Y2Sc5GaN8 in C222 | optB86b-vdW | atomic volume: 12.0 Å^3/atom
fct FePt, -0.8% equibiaxial strain in (001) | WC | atomic volume: 13.4 Å^3/atom; vs experiment: unstrained FePt (P4/mmm): volume = 13.80 Å³/atom (diffraction)
TiRu2Ir in P4/mmm | DFT (PBEsol) | atomic volume: 14.1 Å^3/atom
AuGaTe2 in P4/nmm | PBE+D3(BJ) | atomic volume: 23.8 Å^3/atom
B2 MgAg in Pm-3m, +3% uniaxial strain along [110] | DFT (PBE) | atomic volume: 18.8 Å^3/atom; vs experiment: unstrained MgAg (Pm-3m): volume = 18.00 Å³/atom (diffraction)
ZrN in P63/mmc | DFT (r2SCAN) | atomic volume: 12.1 Å^3/atom; vs experiment: ZrN (Fm-3m): volume = 11.99 Å³/atom (diffraction)
Cs2SiF6 in Fm-3m, -2% uniaxial strain along [111] | r2SCAN+D3(BJ) | atomic volume: 19.0 Å^3/atom; vs experiment: unstrained Cs2SiF6 (Fm-3m): volume = 19.52 Å³/atom (diffraction)
AgCuAl3 in P3m1 | DFT (PBEsol) | atomic volume: 16.0 Å^3/atom